Crystal	Symmetry	System	Method	Remark	Result	lab value
L12 Ni3Pt	#221	-	GGA-PBE	doubtful	average vF 2.423 10⁵ m/s	-
Se	#51	under biaxial strain of +2.4% in the (100) plane, other dimensions fixed	LDA	doubtful	average vF 11.28 10⁵ m/s	-
In2NAs	#160	+3% (11-20) biaxial strain	GGA-PBE	doubtful	average vF 3.689 10⁵ m/s	-
EuTlSSe	#160	-	r²SCAN	-	average vF 1.843 10⁵ m/s; max. atomic spin moment ms 6.187 Bohr magnetons	-
Cd2Bi	P6/mmm	-	RPBE+SOC	-	average vF 6.892 10⁵ m/s	-
body-centered cubic Ag	-	-	r²SCAN	-	average vF 14.35 10⁵ m/s; C11 93.65 GPa; C12 102.9 GPa; C44 55.21 GPa	-
β-MgPd3	Pm-3m	-	LDA (VWN)+SOC	doubtful	average vF 3.399 10⁵ m/s	-
InGa	Pm-3m	-	GGA-PBEsol	doubtful	average vF 14.41 10⁵ m/s	-
TiNbN2	P4/mmm	+1.6% biaxial strain in the (110) plane	GGA-PBEsol	doubtful	average vF 7.380 10⁵ m/s	-
L12 CrPt3	#221	-	LDA	doubtful	average vF 3.022 10⁵ m/s	-
MnTe	#194	under biaxial strain of +1.5% in the (11-20) plane, other dimensions fixed	LDA	-	average vF 3.063 10⁵ m/s; max. atomic spin moment ms 4.259 Bohr magnetons; ΔE vs. the undeformed cell 3.171 meV/atom; average in-plane stress (σxx + σyy)/2 (tensile > 0) 1.744 GPa	MnTe (P63/mmc): ordered moment 4.62 μB (for Mn, at 2 K, by neutron diffraction, on a single crystal)
hcp Ni	P63/mmc	at 4.5 GPa	LDA	doubtful	average vF 2.056 10⁵ m/s	-
VTiSi2	#65	+1.5% strain applied along the [001] axis	LDA	doubtful	average vF 3.272 10⁵ m/s	-
BiSb	Fm-3m	-	AM05	-	average vF 6.914 10⁵ m/s	-
α′-Ag3In	Pm-3m	-	GGA-PBE	-	average vF 11.80 10⁵ m/s; G_Hill 20.60 GPa; Hill-averaged Young's modulus 56.86 GPa; C11 91.59 GPa; C12 73.09 GPa; C44 34.90 GPa	Ag3In (alloy, P63/mmc): Young's modulus 82.3 GPa (303 K, nanoindentation)
AuIn	#156	-	GGA-PBE	doubtful	average vF 8.465 10⁵ m/s	-
CuIn	Pm-3m	-	SCAN	doubtful	average vF 11.38 10⁵ m/s	-
ZrWSi2	#47	-	LDA	-	average vF 5.423 10⁵ m/s	-
SnAl2	#139	same cell size and shape as GaAl2	GGA-PBEsol	doubtful	average vF 12.78 10⁵ m/s	-
ordered Hf0.5Ti0.5N	#187	-	GGA-PBE	doubtful	average vF 4.226 10⁵ m/s	-
Co2FeAl	P4/mmm	-	GGA-PBE	-	average vF 5.253 10⁵ m/s; max. atomic spin moment ms 2.818 Bohr magnetons	CoFe0.5Al0.5 (Pm-3m): ordered moment 2.68 μB (film, 10 nm, for Fe, 300 K, XMCD sum rules)
ZrN	#194	initial symmetry P-3m1	optB86b-vdW	doubtful	average vF 4.588 10⁵ m/s	-
CdAg	#221	-	GGA-PBE	doubtful	average vF 14.39 10⁵ m/s	-
YbSiCO	#156	-	GGA-PBEsol	doubtful	average vF 1.807 10⁵ m/s	-
InGaNSb	#156	-2% (0001) biaxial strain	LDA	doubtful	average vF 4.610 10⁵ m/s; ΔE vs. the undeformed cell 7.833 meV/atom	-
L12 LaSn3	#221	-	PBE+SOC	-	average vF 5.477 10⁵ m/s	-
rocksalt CeS	-	-	GGA-PBEsol	-	average vF 1.433 10⁵ m/s; G_Hill 55.20 GPa; Hill-averaged Young's modulus 139.9 GPa; C11 272.0 GPa; C12 14.42 GPa; C44 28.70 GPa	-
EuSnN2	P3m1	-	GGA-PBEsol	-	average vF 0.878 10⁵ m/s; max. atomic spin moment ms 6.455 Bohr magnetons	-
GdIn	#221	-	r²SCAN	-	average vF 5.279 10⁵ m/s; max. atomic spin moment ms 6.937 Bohr magnetons	-
ZnBC	#187	-	GGA-PBE	doubtful	average vF 10.11 10⁵ m/s	-
NiAs-type RhTe	-	-	r²SCAN	doubtful	average vF 4.921 10⁵ m/s	-
ordered MnSe0.5Te0.5	#187	-3.6% strain applied along the [0001] axis	AM05	-	average vF 3.079 10⁵ m/s; max. atomic spin moment ms 3.723 Bohr magnetons	-